Calculations on tetragonal BeFe₂B₂ (P4/mbm, no. 127) with PBE yield an enthalpy of formation of -0.42 eV/atom.

With r2SCAN, we obtain for tetragonal PdNi₂Mn₃As₃ (I4̄m2, no. 119) an enthalpy of formation of -0.41 eV/atom.

With r2SCAN+D4, we obtain for rhombohedral iridium(III) bromide (R3̄, no. 148) an enthalpy of formation of -0.39 eV/atom. Measurements on IrBr3 (C2/m) find a formation enthalpy of -33.1 kcal/mol, or -0.359 eV/atom (298 K).

With r2SCAN+U, we obtain for monoclinic AlFeK₂O₄ (Pc, no. 7) an enthalpy of formation of -2.31 eV/atom.

With PBE, we obtain for orthorhombic NiTm₂Ge₃ (Fmmm, no. 69) an enthalpy of formation of -0.70 eV/atom.

Calculations on cubic elpasolite LuNaRb₂F₆ with r2SCAN yield an enthalpy of formation of -3.58 eV/atom.

With r2SCAN, we obtain for trigonal IrGaBiO₆ (P312, no. 149) an enthalpy of formation of -1.25 eV/atom.

Calculations on monoclinic Hg₁₁Br₄Cl₂ (C2/m, no. 12) with r2SCAN+D3 yield an enthalpy of formation of -0.40 eV/atom.

With PBE, we obtain for monoclinic TiK₂OS₂ (Cc, no. 9) an enthalpy of formation of -1.75 eV/atom.

With r2SCAN, we obtain for trigonal Ga₃AgY₂ (P3m1, no. 156) an enthalpy of formation of -0.65 eV/atom.

Calculations on Si2ON2 (C2/c) with r2SCAN+rVV10 yield an enthalpy of formation of -1.78 eV/atom. Measurements on Si2ON2 (Cmc21) find a formation enthalpy of -888 kJ/mol (powder, 298.15 K, Knudsen-cell mass spectrometry).

Calculations on orthorhombic AuGd (Pnma, no. 62) with r2SCAN yield an enthalpy of formation of -0.87 eV/atom.

With r2SCAN, we obtain for trigonal potassium tungstate (P3̄m1, no. 164) an enthalpy of formation of -2.34 eV/atom. Experimentally, K2WO4 (monoclinic, C2/m) has a formation enthalpy of -1580 kJ/mol.

Calculations on Ti3Fe3SiAs2 (P-62m) with PBE yield an enthalpy of formation of -0.74 eV/atom.

With r2SCAN, we obtain for orthorhombic Tl₂SbF₅ (Cmcm, no. 63) an enthalpy of formation of -2.25 eV/atom.

Calculations on orthorhombic Mn₂CuF₆ (Pbcn, no. 60) with r2SCAN+U yield an enthalpy of formation of -2.57 eV/atom.